First-principles data

Task: estimate the r2SCAN+U result for TiVO4 in C2221.
Answer: dE_g/dP -21.0 meV/GPa, calculated dE_g/d ln V 3.67 eV, calculated rate of change of the minimum vertical gap with the natural logarithm of volume 3.71 eV, slope of ln(magnetic moment) vs. ln(volume) 0.54 and hydrostatic bulk modulus 175 GPa

Task: estimate the DFT (r2SCAN) result for monoclinic Sc2Se3O10 in #14.
Answer: dE_g/dP 29.5 meV/GPa, calculated dE_g/d ln V -1.45 eV, calculated rate of change of the minimum vertical gap with the natural logarithm of volume -1.55 eV and hydrostatic bulk modulus 49.0 GPa

Q: What does DFT (r2SCAN) give for monoclinic BiKP2S6 in #4?
A: The dE_g/dP is -9.2 meV/GPa, the calculated dE_g/d ln V is 0.14 eV, the calculated rate of change of the minimum vertical gap with the natural logarithm of volume is -0.04 eV and the hydrostatic bulk modulus is 15.2 GPa.

Q: What does DFT (r2SCAN) give for monoclinic AgPtS2O8 in #12?
A: The dE_g/dP is 24.4 meV/GPa, the calculated dE_g/d ln V is -0.97 eV, the calculated rate of change of the minimum vertical gap with the natural logarithm of volume is 0.15 eV, the slope of ln(magnetic moment) vs. ln(volume) is -0.02 and the hydrostatic bulk modulus is 39.9 GPa.

Q: What does DFT (r2SCAN) give for tetragonal ZnCa3O4 in #123?
A: The dE_g/dP is 33.6 meV/GPa, the calculated dE_g/d ln V is -4.13 eV, the calculated rate of change of the minimum vertical gap with the natural logarithm of volume is -4.72 eV and the hydrostatic bulk modulus is 123 GPa.

Q: What does DFT (r2SCAN) give for tetragonal GaInAg2S4 in #82?
A: The dE_g/dP is 32.7 meV/GPa, the calculated dE_g/d ln V is -2.07 eV, the calculated rate of change of the minimum vertical gap with the natural logarithm of volume is -2.07 eV and the hydrostatic bulk modulus is 63.4 GPa.

Q: What does r2SCAN+rVV10 give for tetragonal MnGeOSe in #129?
A: The dE_g/dP is -52.4 meV/GPa, the calculated dE_g/d ln V is 2.38 eV, the calculated rate of change of the minimum vertical gap with the natural logarithm of volume is 2.46 eV, the slope of ln(magnetic moment) vs. ln(volume) is 0.17 and the hydrostatic bulk modulus is 45.5 GPa.

Task: estimate the r2SCAN+rVV10 result for zincblende cadmium selenide.
Answer: dE_g/dP 40.1 meV/GPa, calculated dE_g/d ln V -2.17 eV, calculated rate of change of the minimum vertical gap with the natural logarithm of volume -2.17 eV and hydrostatic bulk modulus 54.1 GPa
Experiment gives CdSe (F-43m) a pressure slope of the gap of 58 meV/GPa (zincblende). Experiment gives CdSe (wurtzite, P63mc) a bulk modulus of 53 GPa.

Task: estimate the DFT (r2SCAN) result for monoclinic AgYCaS3 in #12.
Answer: dE_g/dP -51.8 meV/GPa, calculated dE_g/d ln V 3.41 eV, calculated rate of change of the minimum vertical gap with the natural logarithm of volume 3.34 eV and hydrostatic bulk modulus 65.8 GPa

Task: estimate the r2SCAN+U result for monoclinic Na2Ni3P2O10H2 in #12.
Answer: dE_g/dP 4.5 meV/GPa, calculated dE_g/d ln V -0.43 eV, calculated rate of change of the minimum vertical gap with the natural logarithm of volume -0.47 eV, slope of ln(magnetic moment) vs. ln(volume) 0.00 and hydrostatic bulk modulus 96.1 GPa

Task: estimate the r2SCAN+rVV10 result for CaAu2GeSe2S2 in C2.
Answer: dE_g/dP -186 meV/GPa, calculated dE_g/d ln V 5.02 eV, calculated rate of change of the minimum vertical gap with the natural logarithm of volume 4.55 eV and hydrostatic bulk modulus 27.0 GPa

Q: What does r2SCAN+U give for Ni3PtO2(BO3)2 in C2/m?
A: The dE_g/dP is 12.6 meV/GPa, the calculated dE_g/d ln V is -2.24 eV, the calculated rate of change of the minimum vertical gap with the natural logarithm of volume is -2.46 eV, the slope of ln(magnetic moment) vs. ln(volume) is 0.03 and the hydrostatic bulk modulus is 178 GPa.

Q: What does DFT (r2SCAN) give for Cs2CrO4 in Pnma?
A: The dE_g/dP is 6.1 meV/GPa, the calculated dE_g/d ln V is -0.15 eV, the calculated rate of change of the minimum vertical gap with the natural logarithm of volume is -0.36 eV and the hydrostatic bulk modulus is 25.4 GPa.

Task: estimate the r2SCAN+rVV10 result for monoclinic C4H5LiO2 in #15.
Answer: dE_g/dP -166 meV/GPa, calculated dE_g/d ln V 2.56 eV, calculated rate of change of the minimum vertical gap with the natural logarithm of volume 1.52 eV and hydrostatic bulk modulus 15.4 GPa

Task: estimate the DFT (r2SCAN) result for hexagonal WZnN2 in #194.
Answer: dE_g/dP 14.2 meV/GPa, calculated dE_g/d ln V -4.08 eV, calculated rate of change of the minimum vertical gap with the natural logarithm of volume -4.20 eV and hydrostatic bulk modulus 288 GPa

Task: estimate the r2SCAN+U result for rhombohedral MnBO3 in #148.
Answer: dE_g/dP -20.4 meV/GPa, calculated dE_g/d ln V 3.16 eV, calculated rate of change of the minimum vertical gap with the natural logarithm of volume 3.31 eV, slope of ln(magnetic moment) vs. ln(volume) 0.17 and hydrostatic bulk modulus 155 GPa

Task: estimate the r2SCAN+rVV10 result for triclinic TiRb2Se2S in #2.
Answer: dE_g/dP -34.8 meV/GPa, calculated dE_g/d ln V 0.62 eV, calculated rate of change of the minimum vertical gap with the natural logarithm of volume 0.57 eV and hydrostatic bulk modulus 17.7 GPa

Q: What does DFT (r2SCAN) give for Ti6In2O in Fm-3m?
A: The dE_g/dP is -0.7 meV/GPa, the calculated dE_g/d ln V is 0.10 eV, the calculated rate of change of the minimum vertical gap with the natural logarithm of volume is -0.08 eV and the hydrostatic bulk modulus is 136 GPa.

Task: estimate the DFT (r2SCAN) result for β-calcium metaphosphate.
Answer: dE_g/dP 55.1 meV/GPa, calculated dE_g/d ln V -3.11 eV, calculated rate of change of the minimum vertical gap with the natural logarithm of volume -3.06 eV and hydrostatic bulk modulus 56.6 GPa

Q: What does r2SCAN+rVV10 give for monoclinic Bi2Ba2O2Se3 in #12?
A: The dE_g/dP is -31.7 meV/GPa, the calculated dE_g/d ln V is 1.34 eV, the calculated rate of change of the minimum vertical gap with the natural logarithm of volume is 0.29 eV and the hydrostatic bulk modulus is 42.3 GPa.

Task: estimate the DFT (r2SCAN) result for CuGeF6 in P21/c.
Answer: dE_g/dP -13.6 meV/GPa, calculated dE_g/d ln V 0.64 eV, slope of ln(magnetic moment) vs. ln(volume) 0.01 and hydrostatic bulk modulus 47.2 GPa

Q: What does DFT (r2SCAN) give for orthorhombic Y3Gd5O12 in #24?
A: The dE_g/dP is 13.4 meV/GPa, the calculated dE_g/d ln V is -1.92 eV, the calculated rate of change of the minimum vertical gap with the natural logarithm of volume is -2.36 eV, the slope of ln(magnetic moment) vs. ln(volume) is 0.02 and the hydrostatic bulk modulus is 144 GPa.

Q: What does r2SCAN+rVV10 give for triclinic Cu(NO3)2·6H2O in #2?
A: The dE_g/dP is -0.9 meV/GPa, the calculated dE_g/d ln V is 0.02 eV, the calculated rate of change of the minimum vertical gap with the natural logarithm of volume is 0.01 eV and the hydrostatic bulk modulus is 22.9 GPa.

Q: What does DFT (r2SCAN) give for BaGa2SiS6 in P1?
A: The dE_g/dP is -86.5 meV/GPa, the calculated dE_g/d ln V is 3.13 eV, the calculated rate of change of the minimum vertical gap with the natural logarithm of volume is 2.83 eV and the hydrostatic bulk modulus is 36.2 GPa.